| Compound | Symmetry | Method | Remark | Result | lab value |
|---|---|---|---|---|---|
| FeSO₄ | No. 62 | r2SCAN+U | - | maximum local magnetic moment 3.44 μB; J_s 0.00 T; E(lowest non-FM order) − E(FM) -4 meV per magnetic atom | FeSO4 (CrVO4 type, Cmcm): ordered moment = 4.1 μB (for Fe) |
| Nd₄Ni₄O₁₁ | No. 2 | r2SCAN+U | 4f moments left out | maximum local magnetic moment 1.49 μB; J_s 0.21 T; absolute spin polarisation at the Fermi level 100 %; E(lowest non-FM order) − E(FM) 44 meV per magnetic atom | - |
| CuPdTi2Se4 | C2/m | r2SCAN+rVV10 | the magnetic order is undecided | maximum local magnetic moment 0.46 μB; J_s 0.07 T; absolute spin polarisation at the Fermi level 74 %; E(lowest non-FM order) − E(FM) 3 meV per magnetic atom | - |
| RbScCl₃ | No. 194 | HSEsol | - | maximum local magnetic moment 0.36 μB; J_s 0.00 T | - |
| Ca₂Co₃Fe₂O₁₀ | No. 1 | PBE+U | the magnetic order is undecided | maximum local magnetic moment 3.83 μB; J_s 0.00 T; E(lowest non-FM order) − E(FM) -186 meV per magnetic atom | - |
| CuMnF₄ | No. 140 | DFT-PBE | - | maximum local magnetic moment 4.25 μB; J_s 0.67 T; E(lowest non-FM order) − E(FM) 31 meV per magnetic atom | - |
| CaFeNiAs₂ | No. 119 | DFT (r2SCAN) | - | maximum local magnetic moment 2.58 μB; J_s 0.00 T; absolute spin polarisation at the Fermi level 0.0 %; E(lowest non-FM order) − E(FM) -147 meV per magnetic atom | CaFeNiAs2 (alloy, I4/mmm): saturation moment per atom = 0.04 μB (1.8 K, SQUID magnetization isotherm) |
| VO | No. 59 | r2SCAN+rVV10 | - | maximum local magnetic moment 2.03 μB; J_s 0.00 T; E(lowest non-FM order) − E(FM) -476.6 meV per magnetic atom | - |
| V₂MnBC₂ | No. 63 | DFT-PBE | - | maximum local magnetic moment 0.92 μB; J_s 0.00 T; absolute spin polarisation at the Fermi level 0.0 %; E(lowest non-FM order) − E(FM) -15 meV per magnetic atom | - |
| LiPdRhF₆ | No. 163 | DFT-PBE | - | maximum local magnetic moment 1.24 μB; J_s 0.00 T; E(lowest non-FM order) − E(FM) -33 meV per magnetic atom | - |
| TiCoBe₃ | No. 123 | DFT (r2SCAN) | - | maximum local magnetic moment 0.58 μB; J_s 0.00 T; absolute spin polarisation at the Fermi level 0.0 %; E(lowest non-FM order) − E(FM) -6 meV per magnetic atom | - |
| Mn₃Al₂Si₄ | No. 5 | DFT (r2SCAN) | the magnetic order is undecided | maximum local magnetic moment 1.23 μB; J_s 0.10 T; absolute spin polarisation at the Fermi level 63 % | - |
| NaNi₂GeO₆ | No. 12 | r2SCAN+rVV10 | the magnetic order is undecided | maximum local magnetic moment 0.48 μB; J_s 0.10 T; absolute spin polarisation at the Fermi level 100 %; E(lowest non-FM order) − E(FM) 0.0 meV per magnetic atom | - |
| Gd₂Fe₉Al₈ | No. 166 | DFT (r2SCAN) | - | maximum local magnetic moment 7.33 μB; J_s 0.16 T; absolute spin polarisation at the Fermi level 6 %; E(lowest non-FM order) − E(FM) -66 meV per magnetic atom | - |
| Cs₁₀Fe₂O₃Se₅ | No. 164 | r2SCAN+rVV10 | - | maximum local magnetic moment 3.39 μB; J_s 0.00 T; E(lowest non-FM order) − E(FM) -464 meV per magnetic atom | - |
| MgMn₃Co₂Ni₂ | No. 224 | DFT (r2SCAN) | - | maximum local magnetic moment 3.32 μB; J_s 1.58 T; absolute spin polarisation at the Fermi level 55 %; E(lowest non-FM order) − E(FM) 89 meV per magnetic atom | - |
| TiVMn | No. 99 | DFT (r2SCAN) | - | maximum local magnetic moment 2.87 μB; J_s 0.02 T; absolute spin polarisation at the Fermi level 8 % | - |
| CuMn₃Ge₄O₁₂ | No. 71 | DFT (r2SCAN) | - | maximum local magnetic moment 4.23 μB; J_s 0.24 T | - |
| MgCoCl4 | P2/m | r2SCAN+U | - | maximum local magnetic moment 2.68 μB; J_s 0.00 T; E(lowest non-FM order) − E(FM) -1 meV per magnetic atom | - |
| NiCrF₆ | No. 225 | DFT (r2SCAN) | - | maximum local magnetic moment 1.69 μB; J_s 0.43 T; E(lowest non-FM order) − E(FM) 31 meV per magnetic atom | - |
| Cs2RuAsH6 | P-3m1 | DFT (r2SCAN) | - | maximum local magnetic moment 0.34 μB; J_s 0.00 T; absolute spin polarisation at the Fermi level 0.0 %; E(lowest non-FM order) − E(FM) -6 meV per magnetic atom | - |
| LiFe6PtN2 | Immm | DFT (r2SCAN) | - | maximum local magnetic moment 3.07 μB; J_s 1.76 T; absolute spin polarisation at the Fermi level 34 %; E(lowest non-FM order) − E(FM) 81 meV per magnetic atom | - |
| CsWCl₆ | No. 15 | r2SCAN+U+rVV10 | the magnetic order is undecided | maximum local magnetic moment 0.64 μB; J_s 0.00 T; E(lowest non-FM order) − E(FM) 0.0 meV per magnetic atom | - |
| MnCrSe2Br | Pnma | DFT (r2SCAN) | the magnetic order is undecided | maximum local magnetic moment 4.41 μB; J_s 0.82 T; E(lowest non-FM order) − E(FM) 0.0 meV per magnetic atom | - |
| CeGd₂NpO₆ | No. 6 | DFT (r2SCAN) | - | maximum local magnetic moment 6.83 μB; J_s 0.70 T; E(lowest non-FM order) − E(FM) -6 meV per magnetic atom | - |
| CrHf₂CN₂ | No. 164 | DFT (r2SCAN) | - | maximum local magnetic moment 2.37 μB; J_s 0.00 T; absolute spin polarisation at the Fermi level 0.0 %; E(lowest non-FM order) − E(FM) -27 meV per magnetic atom | - |
| Li₂Ni₃I₂O₁₂ | No. 148 | DFT (r2SCAN) | - | maximum local magnetic moment 1.78 μB; J_s 0.00 T; absolute spin polarisation at the Fermi level 100 %; E(lowest non-FM order) − E(FM) -34 meV per magnetic atom | - |
| RbNi₃S₄ | No. 191 | DFT-PBE | - | maximum local magnetic moment 0.23 μB; J_s 0.06 T; absolute spin polarisation at the Fermi level 83 %; E(lowest non-FM order) − E(FM) 0.0 meV per magnetic atom | - |
| half-Heusler CrNiSb | - | DFT-PBE | - | maximum local magnetic moment 2.90 μB; J_s 0.70 T; absolute spin polarisation at the Fermi level 81 %; E(lowest non-FM order) − E(FM) 133 meV per magnetic atom | - |
| CeCoAl4 | Pmma | DFT (r2SCAN) | - | maximum local magnetic moment 0.91 μB; J_s 0.12 T; absolute spin polarisation at the Fermi level 72 %; E(lowest non-FM order) − E(FM) 3 meV per magnetic atom | - |
| Cu₄Ni₃O₇ | No. 1 | DFT (r2SCAN) | - | maximum local magnetic moment 1.52 μB; J_s 0.00 T | - |
| Co₃PtN | No. 156 | DFT (r2SCAN) | the magnetic order is undecided | maximum local magnetic moment 2.13 μB; J_s 0.00 T; absolute spin polarisation at the Fermi level 0.0 %; E(lowest non-FM order) − E(FM) -1 meV per magnetic atom | - |